{"formula": "CoCu2Ni", "sg": "P3m1", "xc": "GGA-PBEsol", "density [g/cm³]": 9.355, "mean distance to the nearest neighbour [Å]": 2.446, "lattice constant a [Å]": 2.476, "lattice constant c [Å]": 8.182, "mean distance from the Cu site to its 12 nearest neighbours [Å]": 2.501}
{"formula": "RuCo3Cu2", "sg": "Pmmm", "xc": "GGA-PBEsol", "density [g/cm³]": 9.911, "mean distance to the nearest neighbour [Å]": 2.426, "lattice constant a [Å]": 2.464, "lattice constant b [Å]": 3.589, "lattice constant c [Å]": 7.672, "mean distance from the Cu site to its 12 nearest neighbours [Å]": 2.545}
{"formula": "4H-Si", "sg": "P63/mmc", "xc": "GGA-PBEsol", "density [g/cm³]": 2.326, "mean distance to the nearest neighbour [Å]": 2.350, "lattice constant a [Å]": 3.835, "lattice constant c [Å]": 12.59, "mean distance from the Si site to its 4 nearest neighbours [Å]": 2.353, "expt.": "a = 3.84, c = 12.59 Å (4H, single crystal, X-ray diffraction); Si (Fd-3m): density 2.34 g/cm³ (approximate)"}
{"formula": "In2O3", "sg": "R3m", "xc": "GGA-PBEsol", "density [g/cm³]": 6.852, "mean distance to the nearest neighbour [Å]": 2.126, "lattice constant a [Å]": 3.515, "lattice constant c [Å]": 18.87, "mean distance from the In site to its first shell of neighbours [Å]": 2.179, "expt.": "In2O3 (bixbyite, Ia-3): density 7.12 g/cm³ (theoretical density from X-ray cell)"}
{"formula": "YTiSi", "sg": "P4/nmm", "xc": "GGA-PBEsol", "density [g/cm³]": 4.574, "mean distance to the nearest neighbour [Å]": 2.762, "lattice constant a [Å]": 3.993, "lattice constant c [Å]": 7.508, "mean distance from the Ti site to its 4 nearest neighbours [Å]": 2.676, "expt.": "a = 4.029 Å (powder X-ray diffraction)"}
{"formula": "NiTe", "sg": "Cmcm", "xc": "GGA-PBEsol", "density [g/cm³]": 8.742, "mean distance to the nearest neighbour [Å]": 2.612, "lattice constant a [Å]": 3.969, "lattice constant b [Å]": 6.883, "lattice constant c [Å]": 5.182, "mean distance from the Ni site to its 8 nearest neighbours [Å]": 2.623, "expt.": "NiTe (imgreite, P63/mmc): density 8.47 g/cm³ (calculated from X-ray cell)"}
{"formula": "Pb2InNbO6", "sg": "P4/mmm", "xc": "DFT-LDA", "density [g/cm³]": 8.996, "mean distance to the nearest neighbour [Å]": 2.126, "lattice constant a [Å]": 4.038, "lattice constant c [Å]": 8.129, "mean distance from the Nb site to its 6 nearest neighbours [Å]": 1.983}
{"formula": "F4MnPd", "sg": "Cmmm", "case": "spins alternating (110) planes", "xc": "GGA-PBEsol", "density [g/cm³]": 4.992, "mean distance to the nearest neighbour [Å]": 1.957}
{"formula": "AsTi", "sg": "Fm-3m", "case": "-1.5% biaxial strain in the (001) plane", "xc": "GGA-PBE", "density [g/cm³]": 5.990, "mean distance to the nearest neighbour [Å]": 2.556, "shortest distance from As to its first shell of neighbours [Å]": 2.556, "longest distance from As to its first shell of neighbours [Å]": 2.605, "strain normal to the (001) plane [%]": 0.413}
{"formula": "CuGaO2", "sg": "P-6m2", "xc": "GGA-PBEsol", "density [g/cm³]": 6.059, "lattice constant a [Å]": 3.522, "mean distance from the Ga site to its 5 nearest neighbours [Å]": 2.063, "expt.": "CuGaO2 (R-3m): density 6.034 g/cm³ (X-ray)"}
{"formula": "Se", "sg": "Pm-3m", "xc": "PBE+D3(BJ)", "density [g/cm³]": 6.047, "mean distance to the nearest neighbour [Å]": 2.789, "lattice constant a [Å]": 2.789, "shortest distance from Se to another atom [Å]": 2.789, "expt.": "Se (hexagonal-rhombohedral, gray, P3121): density 4.8 g/cm³"}
{"formula": "LaHg2", "sg": "P6/mmm", "xc": "GGA-PBEsol", "density [g/cm³]": 11.84, "mean distance to the nearest neighbour [Å]": 3.045, "lattice constant a [Å]": 4.988, "lattice constant c [Å]": 3.517, "mean distance from the Hg site to its 3 nearest neighbours [Å]": 2.880, "expt.": "a = 4.958, c = 3.64 Å (AlB2 type)"}
{"formula": "AsB", "sg": "P63/mmc", "xc": "rev-vdW-DF2", "density [g/cm³]": 3.911, "mean distance to the nearest neighbour [Å]": 1.956, "lattice constant a [Å]": 3.387, "mean distance from the As site to its 3 nearest neighbours [Å]": 1.956, "expt.": "AsB (zincblende, F-43m): density 5.22 g/cm³ (300 K)"}
{"formula": "CdMgS2", "sg": "P-6m2", "xc": "rev-vdW-DF2", "density [g/cm³]": 3.132, "mean distance to the nearest neighbour [Å]": 2.447, "lattice constant a [Å]": 4.198, "lattice constant c [Å]": 13.96, "mean distance from the S site to its first shell of neighbours [Å]": 2.490}
{"formula": "MnO4Se", "sg": "Ama2", "xc": "rev-vdW-DF2", "density [g/cm³]": 4.208, "mean distance to the nearest neighbour [Å]": 1.732, "lattice constant a [Å]": 5.477, "lattice constant b [Å]": 12.37, "lattice constant c [Å]": 4.611, "shortest distance from Mn to another atom [Å]": 1.674, "expt.": "MnO4Se (α, NiSO4 type, Cmcm): density 4.175 g/cm³ (X-ray density)"}
{"formula": "C3Si3Sn2Zr2", "sg": "P3m1", "xc": "rev-vdW-DF2", "density [g/cm³]": 5.433, "mean distance to the nearest neighbour [Å]": 2.144, "lattice constant a [Å]": 3.194, "lattice constant c [Å]": 18.69, "mean distance from the Zr site to its first shell of neighbours [Å]": 2.845}
{"formula": "Pb2S6SnZr", "sg": "Cm", "xc": "r2SCAN meta-GGA", "density [g/cm³]": 4.882, "mean distance to the nearest neighbour [Å]": 2.480, "lattice constant a [Å]": 12.26, "lattice constant b [Å]": 8.712, "lattice constant c [Å]": 5.221, "β of the conventional cell [°]": 94.83}
{"formula": "SnCd3Br8", "sg": "P-6m2", "xc": "rev-vdW-DF2", "density [g/cm³]": 4.695, "mean distance to the nearest neighbour [Å]": 2.878, "lattice constant a [Å]": 3.899, "lattice constant c [Å]": 29.43, "mean distance from the Cd site to its 6 nearest neighbours [Å]": 2.842}
{"formula": "HfMg4N4", "sg": "P-43m", "xc": "GGA-PBEsol", "density [g/cm³]": 4.726, "mean distance to the nearest neighbour [Å]": 2.104, "lattice constant a [Å]": 4.885, "mean distance from the Hf site to its 4 nearest neighbours [Å]": 2.135}
{"formula": "CuTaZr", "sg": "I4mm", "xc": "GGA-PBEsol", "density [g/cm³]": 10.99, "mean distance to the nearest neighbour [Å]": 2.766, "lattice constant a [Å]": 2.878, "lattice constant c [Å]": 12.24, "mean distance from the Ta site to its 13 nearest neighbours [Å]": 2.962}
{"formula": "MgZnSnO4", "sg": "Pmma", "xc": "GGA-PBE", "density [g/cm³]": 5.368, "mean distance to the nearest neighbour [Å]": 2.019, "lattice constant a [Å]": 6.044, "lattice constant b [Å]": 3.191, "lattice constant c [Å]": 8.737, "mean distance from the Mg site to its 6 nearest neighbours [Å]": 2.175}
{"formula": "C3NTi4", "sg": "R-3m", "xc": "GGA-PBEsol", "density [g/cm³]": 5.138, "mean distance to the nearest neighbour [Å]": 2.122, "lattice constant a [Å]": 3.023, "lattice constant c [Å]": 29.58, "mean distance from the Ti site to its 6 nearest neighbours [Å]": 2.137}
{"formula": "SSe3Zn4", "sg": "P-43m", "xc": "r2SCAN meta-GGA", "density [g/cm³]": 5.030, "mean distance to the nearest neighbour [Å]": 2.392, "lattice constant a [Å]": 5.595, "mean distance from the Zn site to its 4 nearest neighbours [Å]": 2.423}
{"formula": "NbO6Pb2Sc", "sg": "Amm2", "xc": "r2SCAN meta-GGA", "density [g/cm³]": 7.688, "mean distance to the nearest neighbour [Å]": 2.033, "lattice constant a [Å]": 8.062, "lattice constant b [Å]": 5.842, "lattice constant c [Å]": 5.947, "mean distance from the Nb site to its 6 nearest neighbours [Å]": 2.049}
{"formula": "Se8TaTiW2", "sg": "Pmm2", "xc": "PBE+D3(BJ)", "density [g/cm³]": 8.300, "mean distance to the nearest neighbour [Å]": 2.544, "lattice constant a [Å]": 3.342, "lattice constant b [Å]": 12.60, "lattice constant c [Å]": 5.835, "mean distance from the Ti site to its 6 nearest neighbours [Å]": 2.556}
{"formula": "AgCd2In", "sg": "F-43m", "xc": "GGA-PBEsol", "density [g/cm³]": 8.933, "mean distance to the nearest neighbour [Å]": 3.001, "lattice constant a [Å]": 6.930, "mean distance from the Cd site to its 8 nearest neighbours [Å]": 3.001}
{"formula": "CdO3Sn", "sg": "R3c", "xc": "GGA-PBEsol", "density [g/cm³]": 7.421, "mean distance to the nearest neighbour [Å]": 2.088, "lattice constant a [Å]": 5.545, "lattice constant c [Å]": 14.07, "shortest distance from Sn to another atom [Å]": 2.058, "expt.": "CdO3Sn (perovskite type, Pnma): density 7.615 g/cm³ (X-ray cell volume)"}
{"formula": "ThCr2Si2-type BaCo2As2", "sg": "I4/mmm", "xc": "GGA-PBE", "density [g/cm³]": 6.720, "mean distance to the nearest neighbour [Å]": 2.552, "lattice constant a [Å]": 3.986, "lattice constant c [Å]": 12.60, "mean distance from the Co site to its 4 nearest neighbours [Å]": 2.336, "expt.": "a = 3.954, c = 12.652 Å (powder X-ray diffraction)"}
{"formula": "MnTe", "sg": "P63/mmc", "case": "-1% uniaxial strain along [11-20]", "xc": "GGA-PBEsol", "remark": "not the ground state", "density [g/cm³]": 7.304, "mean transverse strain [%]": 0.271, "expt.": "unstrained MnTe (α, NiAs type, P63/mmc): density 6.08 g/cm³ (293 K, X-ray unit cell volume)"}
{"formula": "CdCu2PbTe4", "sg": "I-42m", "xc": "GGA-PBE", "density [g/cm³]": 6.187, "mean distance to the nearest neighbour [Å]": 2.685, "lattice constant a [Å]": 6.366, "lattice constant c [Å]": 12.68, "mean distance from the Pb site to its 4 nearest neighbours [Å]": 2.965}
{"formula": "Pb5Si2Sn", "sg": "P3m1", "xc": "GGA-PBE", "density [g/cm³]": 6.915, "mean distance to the nearest neighbour [Å]": 2.754, "lattice constant a [Å]": 4.655, "lattice constant c [Å]": 15.50, "mean distance from the Pb site to its 4 nearest neighbours [Å]": 2.940}
{"formula": "2H-GaP", "xc": "GGA-PBEsol", "density [g/cm³]": 4.163, "mean distance to the nearest neighbour [Å]": 2.351, "lattice constant a [Å]": 3.832, "lattice constant c [Å]": 6.318, "mean distance from the Ga site to its 4 nearest neighbours [Å]": 2.354, "expt.": "GaP (P63mc): a = 3.842, c = 6.335 Å (nanostructure, synchrotron X-ray diffraction); GaP (zinc blende, F-43m): density 4.1 g/cm³ (direct measurement)"}